{"formula": "DyLaRu6C4", "sg": "P6/mmm", "case": "+1.2% biaxial strain in the (11-20) plane", "xc": "GGA-PBE", "net spin moment [μB/atom]": 0.41}
{"formula": "rutile manganese dioxide", "xc": "r2SCAN meta-GGA", "net spin moment [μB/atom]": 0.00}
{"formula": "KTiOSe", "sg": "Pmm2", "case": "-1.5% biaxial strain in the (100) plane", "xc": "GGA-PBE", "net spin moment [μB/atom]": 0.25}
{"formula": "FeCo2Sn3", "sg": "Cmmm", "case": "+0.5% uniaxial strain along [100]", "xc": "GGA-PBEsol", "net spin moment [μB/atom]": 0.27}
{"formula": "MnCoGa2", "sg": "I4/mmm", "case": "-2.25% uniaxial strain along [001], other dimensions held", "xc": "GGA-PBEsol", "net spin moment [μB/atom]": 0.00, "experiment": "unstrained MnCoGa2 (Fm-3m): saturation moment per atom 0.335 μB (5 K, magnetometry)"}
{"formula": "FeAu7", "sg": "I4/mmm", "case": "+2% uniaxial strain along [110], other dimensions held", "xc": "GGA-PBEsol", "net spin moment [μB/atom]": 0.00}
{"formula": "Sr2ZrRuO6", "sg": "I4/m", "case": "+1% uniaxial strain along [001]", "xc": "GGA-PBE", "net spin moment [μB/atom]": 0.20}
{"formula": "NbV3O8", "sg": "C2/m", "xc": "WC", "net spin moment [μB/atom]": 0.33}
{"formula": "ScBiFe2O6", "sg": "R3", "xc": "r2SCAN+rVV10", "net spin moment [μB/atom]": 0.70}
{"formula": "Ba2FeNbO6", "sg": "P4/mmm", "case": "+3.6% uniaxial strain along [001]", "xc": "GGA-PBEsol", "remark": "not the ground state", "net spin moment [μB/atom]": 0.39}
{"formula": "CoCu2", "sg": "Fm-3m", "xc": "optB86b-vdW", "net spin moment [μB/atom]": 0.51}
{"formula": "RbLi2MnO3", "sg": "Pmmn", "xc": "PBE+U", "net spin moment [μB/atom]": 0.57}
{"formula": "Fe2ScIn3S8", "sg": "R-3m", "xc": "GGA-PBE", "net spin moment [μB/atom]": 0.57}
{"formula": "Mn2BiCl", "sg": "P3m1", "case": "at 3 GPa", "xc": "r2SCAN meta-GGA", "net spin moment [μB/atom]": 0.00}
{"formula": "ThFe2", "sg": "Fd-3m", "case": "spins ferromagnetic", "xc": "WC", "net spin moment [μB/atom]": 0.94}
{"formula": "Mn2FeCo", "sg": "P4/mmm", "case": "+2% uniaxial strain along [001]", "xc": "revPBE", "net spin moment [μB/atom]": 1.78}
{"formula": "Bi2RuScO6", "sg": "P4/mmm", "case": "at 8 GPa", "xc": "PBE+U", "net spin moment [μB/atom]": 0.12}
{"formula": "WV3O8", "sg": "Cmmm", "xc": "HSE03", "net spin moment [μB/atom]": 0.42}
{"formula": "Eu2Cu6Si5", "sg": "I4/mmm", "xc": "PBE+U", "net spin moment [μB/atom]": 0.00}
{"formula": "NbMnSi", "sg": "P-62m", "xc": "WC", "net spin moment [μB/atom]": 0.21}
{"formula": "Mn3Ge", "sg": "Pm-3m", "xc": "GGA-PBE", "net spin moment [μB/atom]": 1.26, "experiment": "Mn3Ge (D0_22, I4/mmm): saturation moment per atom 0.23 μB (298 K, composition Mn3.4Ge)"}
{"formula": "CaMnZn", "sg": "P4/nmm", "xc": "LAK", "net spin moment [μB/atom]": 1.13}
{"formula": "Na2Mn3O4", "sg": "C2/c", "xc": "PBE+U", "net spin moment [μB/atom]": 0.00}
{"formula": "Ti3V3C4", "sg": "P3m1", "xc": "r2SCAN meta-GGA", "net spin moment [μB/atom]": 0.23}